Lattice constant a: calculated and measured

rock-salt ScBi. Calculations give 5.941 Å with DFT (PBEsol), 6.032 Å with DFT (PBE) and 6.014 Å with r2SCAN meta-GGA. Measurements give 5.954 Å (NaCl type, X-ray diffraction) and 5.95 Å (NaCl type).

B1 GdAs. Calculations give 5.887 Å with HSE06 hybrid DFT, 5.806 Å with DFT (PBEsol) and 5.892 Å with DFT (PBE). In the lab it is 5.854 Å.

Hf2Cd (I4/mmm). Calculations give 3.096 Å with DFT (PBE) and 3.037 Å with DFT (PBEsol). In the lab it is 3.27 Å (MoSi2 type).

CsNiI3 (P63/mmc). Calculations give 8.123 Å with r2SCAN meta-GGA. Experiment gives 7.947 Å (100 K, diffraction).

β-HgS (F-43m). Calculations give 6.006 Å with DFT (PBE), 5.889 Å with DFT (PBEsol) and 5.824 Å with DFT-LDA. Measurements give 5.841 Å (zincblende, 298 K) and 5.85 Å (zincblende, 300 K).

CaPtSi (P213). Calculations give 6.344 Å with r2SCAN meta-GGA. Experiment gives 6.32 Å (LaIrSi type).

arsenolite (As2O3) (Fd-3m). Calculations give 10.91 Å with r²SCAN+D3(BJ). Measurements give 11.06 Å (arsenolite), 11.07 Å (cubic), 11.075 Å (arsenolite) and 11.079 Å (arsenolite).

Zn2In2S5 (P63mc). Calculations give 3.872 Å with PBE+D3(BJ). Experiment gives 3.85 Å (IIa, 300 K).

24H-CdI2. Calculations give 4.258 Å with r²SCAN+D3(BJ). In the lab it is 4.24 Å (diffraction).

CuZr2Sb3 (P-4m2). Calculations give 3.877 Å with DFT (PBEsol) and 3.927 Å with r2SCAN meta-GGA. In the lab it is 3.94 Å (powder X-ray diffraction) and 3.94 Å (diffraction).

PuIn3 (Pm-3m). Calculations give 4.568 Å with DFT (PBEsol). Measurements give 4.607 Å (partially ordered AuCu3 type) and 4.61 Å (Cu3Au type).

Pt3Ag (Pm-3m). Calculations give 3.918 Å with DFT-LDA. Experiment gives 3.9 Å (AuCu3 I type (L1_2)) and 3.89 Å (L1_2).

BaPd2P4 (I4/mmm). Calculations give 6.844 Å with r2SCAN meta-GGA. In the lab it is 6.831 Å (single crystal, single-crystal X-ray diffraction).

Cs2V5O13 (I4mm). Calculations give 8.022 Å with PBE+U, 7.801 Å with r2SCAN meta-GGA and 7.88 Å with HSE06 hybrid DFT. Experiment gives 7.762 Å (tetragonal, X-ray diffraction).

CsAsF6 (R-3). Calculations give 7.708 Å with r2SCAN meta-GGA, 8.024 Å with DFT (PBE) and 7.415 Å with DFT-LDA. In the lab it is 7.723 Å (single crystal, single-crystal X-ray diffraction).

gamma-LiAlO2. Calculations give 5.169 Å with HSE06 hybrid DFT, 5.221 Å with DFT (PBE) and 5.168 Å with PBE0. Measurements give 5.169 Å and 5.169 Å (γ, tetragonal).